First-principles data

When rhombohedral barium titanate [R3m] ((0001) in-plane biaxial strain of +3%) is calculated with DFT (PBE), the average ε_∞ is 5.199, the orientationally averaged refractive index in the long-wavelength limit is 2.280 and the refractive index difference n_e − n_o is -0.207. Experimentally, BaTiO3 (phase not stated) has a size of the birefringence of 0.061 (single crystal, at 546 nm, melt-grown, ferroelectric phase). Experimentally, unstrained BaTiO3 (phase not stated) has a refractive index of 2.4 (single crystal, at 589 nm, described as isotropic). Experimentally, unstrained BaTiO3 (tetragonal perovskite, P4mm) has an electronic permittivity of 5.3 (single crystal, ellipsometry).

We ran DFT (PBE) on Ba2ZrTiO6 [P4mm] (starting from the P4mm structure) and found that its average ε_∞ is 5.250, its orientationally averaged refractive index in the long-wavelength limit is 2.291 and its refractive index difference n_e − n_o is -0.103.

We ran DFT (PBEsol) on rock-salt cesium chloride [Fm-3m] (+1% strain along [111], no Poisson relaxation) and found that its average ε_∞ is 2.486, its orientationally averaged refractive index in the long-wavelength limit is 1.577 and its refractive index difference n_e − n_o is 0.003. In experiments on unstrained CsCl (Pm-3m), the electronic permittivity is 2.6 (table mostly at 300 K). In experiments on unstrained CsCl (rock-salt, Fm-3m), the refractive index is 1.543 (at 486 nm, high-temperature phase).

When HAlO2 [Pmn2_1] is calculated with DFT (PBEsol), the average ε_∞ is 3.237.